Compound & Symmetry & Functional & Result & lab value \\
\hline
LiBF$_{4}$ & R3 & DFT-r2SCAN & shear elastic modulus 3 GPa; modulus of elasticity 9 GPa & - \\
K$_{2}$LiScSb$_{2}$ & Ibam & DFT-HSE06 & calculated electronic band gap 1.47 eV & - \\
TeO$_{2}$ & Pca2$_{1}$ & DFT-HSE06 & magnetization M 0.00 μ_B/atom & - \\
BaMgBe4N4 & P4/mcc & a learned potential, which relaxed it where DFT didn't & MLIP-optimized volume 13.62 Å³/atom; MLFF formation energy at the MLFF-optimized geometry -1.024 eV per atom; MLIP hull distance at the MLIP-optimized geometry 152 meV atom⁻¹ & - \\
LiTaWO$_{6}$ & P$\bar{4}$2$_{1}$m & DFT-HSE06 & E$_{form}$ -2.50 eV per atom & - \\
MgCu$_{2}$Be$_{3}$ & P6/mmm & DFT-r2SCAN & magnetization M 0.00 μ_B/atom & - \\
hexagonal WC & P-6m2 & DFT-PBE & atomic volume 10.5 Å³/atom & volume = 10.32 Å³/atom (diffraction) \\
Ga2HfSe4 & R3m & r²SCAN+rVV10 & E$_{form}$ -1.05 eV per atom & - \\
α-CsCl & Pm$\bar{3}$m & r²SCAN+rVV10 & calculated smallest valence-to-conduction band separation at the same k-point 5.81 eV & band gap = 8.3 eV \\
BaLa$_{2}$MnTe$_{5}$ & I4/mcm & DFT-PBE & magnetization M 0.00 μ_B/atom & - \\
Ni$_{3}$ReO$_{6}$ & R3 & r²SCAN+rVV10 & calculated density 7.68 g/cm3; E$_{coh}$ per atom 5.37 eV per atom; total DOS at the Fermi energy 0.374 per eV per atom & - \\
CoFeO$_{2}$(OH)$_{2}$ & Pm & r²SCAN+rVV10 & calculated smallest valence-to-conduction band separation at the same k-point 1.40 eV & - \\
Sr$_{3}$Ga$_{2}$As$_{4}$ & C2/c & DFT-HSE06 & calculated smallest valence-to-conduction band separation at the same k-point 1.47 eV & - \\
NpAu$_{2}$ & P6/mmm & DFT-r2SCAN & E$_{form}$ -0.65 eV per atom & - \\
Gd$_{3}$MgAu$_{4}$ & Im$\bar{3}$m & r²SCAN+rVV10 & E$_{form}$ -0.73 eV per atom & - \\
FeCrO(PO4) & C2/c & r²SCAN+U & calculated density 4.12 g/cm3; energy relative to competing phases 12 meV atom⁻¹ & - \\